Simulation summary

Within PET-MAD-S 1.6+D3(BJ) (machine-learned potential), FrK₂AgAu₂Sb₂ (C2/m, #12) is found to have a lowest optical phonon at the zone centre (negative if imaginary) of 35.78 cm⁻¹.
Within EAM (force field), Co₄Pd₃Ni₂ (C2/m, #12) is found to have a lowest optical phonon at the zone centre (negative if imaginary) of 123.2 cm⁻¹.
LiHfIrSn (F-43m) was studied in PBEsol, where its lowest optical phonon at the zone centre (negative if imaginary) equals 150.7 cm⁻¹, its mean electronic relative permittivity equals 15.95, its long-wavelength refractive index (mean over directions) equals 3.994 and its birefringence (extraordinary less ordinary index) equals 0.000.
Within optB88-vdW, Ti₂MoPd (P4/mmm, #123) is found to have a lowest optical phonon at the zone centre (negative if imaginary) of 106.3 cm⁻¹.
Within PBEsol, Sc₂In₃BN₆ (P3m1, #156) is found to have a lowest optical phonon at the zone centre (negative if imaginary) of -604.7 cm⁻¹.
Within SevenNet-l3i5 (machine-learned potential), Ti₂Al₇ (Fmmm, #69) is found to have a lowest optical phonon at the zone centre (negative if imaginary) of 92.50 cm⁻¹.
Within GFN1-xTB (tight binding), RuCu₇ (Fm3̄m, #225) is found to have a lowest optical phonon at the zone centre (negative if imaginary) of 69.11 cm⁻¹.
C4Cl4S3 (P-1) was studied in rVV10, where its lowest optical phonon at the zone centre (negative if imaginary) equals 42.43 cm⁻¹.
Within SevenNet-0 (machine-learned potential), BaCdAsF (P4/nmm) (on the lattice of BaCdSbF) is found to have a lowest optical phonon at the zone centre (negative if imaginary) of 28.00 cm⁻¹.
Pt2Tl3 (P-3m1) was studied in HSE12s, where its lowest optical phonon at the zone centre (negative if imaginary) equals 57.62 cm⁻¹.
TiNbN (P4/nmm, #129) was studied in PBEsol, where its lowest optical phonon at the zone centre (negative if imaginary) equals 126.2 cm⁻¹.
Ta2NbPO10 (Cm) was studied in PET-OMat-S (machine-learned potential), where its lowest optical phonon at the zone centre (negative if imaginary) equals 66.01 cm⁻¹.
NiCu₅Pd₃ (Imm2, #44) was studied in EAM (force field), where its lowest optical phonon at the zone centre (negative if imaginary) equals 110.4 cm⁻¹.
Sc₃CuO (Cmcm, #63) was studied in MACE-MPA-0 (machine-learned potential), where its lowest optical phonon at the zone centre (negative if imaginary) equals 78.77 cm⁻¹.
Within rVV10, C8H5IN2O6 (P-1) is found to have a lowest optical phonon at the zone centre (negative if imaginary) of 19.13 cm⁻¹.
YRu₂Zn₃ (P6/mmm, #191) was studied in PBEsol, where its lowest optical phonon at the zone centre (negative if imaginary) equals 84.41 cm⁻¹.
Within rVV10, C₁₀H₂I₂O₂S₂ (P2₁/c, #14) (at 3 GPa) is found to have a lowest optical phonon at the zone centre (negative if imaginary) of 12.00 cm⁻¹.
Within PBEsol, Sc₄RuCu₂Zn (R3̄m, #166) is found to have a lowest optical phonon at the zone centre (negative if imaginary) of 92.00 cm⁻¹.
TaPtSi (P6̄2m, #189) was studied in PBEsol, where its lowest optical phonon at the zone centre (negative if imaginary) equals 87.00 cm⁻¹.
cristobalite-type GeO₂ (P4₁2₁2, #92) was studied in PBEsol, where its lowest optical phonon at the zone centre (negative if imaginary) equals 71.29 cm⁻¹, its mean electronic relative permittivity equals 2.960, its long-wavelength refractive index (mean over directions) equals 1.720 and its birefringence (extraordinary less ordinary index) equals -0.008. Experimentally, GeO2 (P42/mnm) has an electronic permittivity of 4.1 (in the basal plane). Experimentally, GeO2 (hexagonal, P3121) has a size of the birefringence of 0.04. Experimentally, GeO2 (quartz, P3121) has a refractive index of 1.735.
Within PET-MAD-S 1.6 (machine-learned potential), Ag₂CdSiS₄ (I4̄2m, #121) is found to have a lowest optical phonon at the zone centre (negative if imaginary) of 34.76 cm⁻¹.
Ni₂Cu₅ (R3̄m, #166) was studied in EAM (force field), where its lowest optical phonon at the zone centre (negative if imaginary) equals 50.92 cm⁻¹.
CoAu₃In₄ (P3̄m1, #164) was studied in PET-OMat-S (machine-learned potential), where its lowest optical phonon at the zone centre (negative if imaginary) equals 44.28 cm⁻¹.
ordered Rb₁.₅K₀.₅CuP (Pm, #6) was studied in PET-MAD-S 1.6+D3(BJ) (machine-learned potential), where its lowest optical phonon at the zone centre (negative if imaginary) equals 64.14 cm⁻¹.